Ru-Co-Ni compound RuCo₂Ni (P4/mmm) by MACE-MPA-0 (machine-learned potential) => second-order elastic constant C44 134.8 GPa, Hill-averaged Poisson ratio 0.278, speed of sound (longitudinal, polycrystalline) 6.223 km/s, isotropic aggregate V_S 3.450 km/s, Debye temperature (elastic) 503.0 K
Mn3GeC (I4/mcm) by GGA-PBE => volume 11.2 Å³ per atom; vs experimental value: volume 11.68 Å³/atom (diffraction)
sodium vanadium oxide NaVO₂ (C2/m), +1% isotropic strain within the (001) plane by GGA-PBEsol => d_max from O to its first coordination shell 2.056 angstrom, perpendicular strain ε_⊥ along the (001) normal -0.589 %
cobalt nickel silicide Co₂NiSi₆ (I4/mmm), -2% isotropic strain within the (001) plane by GGA-PBE => near-Fermi-level density of states (DOS, window half-width ≈ 0.2 eV) 0.235 states/eV per atom
orthorhombic nickel germanide (Pnma), -1% isotropic strain within the (001) plane by GGA-PBEsol => unit-cell parameter a 5.245 angstrom, lattice parameter b 3.425 angstrom, c lattice constant 5.803 angstrom, ρ 8.368 g/cm³, mean distance to the closest neighbouring atom 2.319 angstrom, shortest Ge–neighbor distance in the first coordination shell 2.319 angstrom; vs experimental value: NiGe (Pnma): a = 5.381, b = 3.428, c = 5.811 Å (diffraction, on the paper's own axes)
BaEuRu4Al6 (P6/mmm) by MACE-MPA-0 (machine-learned potential) (remark: doubtful: it relaxed to a cell whose proportions differ from the given one's by over 8%) => volume 19.0 Å³ per atom
HfZr2SnO8 (C222), on the lattice of HfZr2TiO8 by mBJ => theoretical smallest direct gap 5.274 eV
Co (cobalt) (Fd3̄m) by GGA-PBEsol => volume 10.9 Å³ per atom; vs experimental value: Co (Fm-3m): volume 11.13 Å³/atom (diffraction)
Sr₂AlNbO₆ (strontium aluminum niobate) (P4/mmm), (100) biaxial strain, ε_∥ = -3%, ε_⊥ = 0 by PW91 (remark: doubtful) => m_h* (harmonic average over directions) 1.222 mₑ
ordered Hf₀.₂₅Zr₀.₅Ti₀.₂₅O₂ (P4̄2m) by GGA-PBE => volume 11.0 Å³ per atom
ordered W₀.₂₅Mo₀.₇₅Se₀.₂₅Te₁.₇₅ (P3m1), +1.5% isotropic strain within the (0001) plane by r2SCAN+rVV10 => unit-cell parameter a 3.561 angstrom, c lattice constant 27.93 angstrom, ρ 7.818 g/cm³, mean distance to the closest neighbouring atom 2.702 angstrom, shortest Te–neighbor distance in the first coordination shell 2.723 angstrom, d_max from Te to its first coordination shell 2.734 angstrom
ordered GaTe₀.₂₅Se₀.₂₅S₀.₅ (Ama2) by r2SCAN meta-GGA => CBM effective mass 0.46 mₑ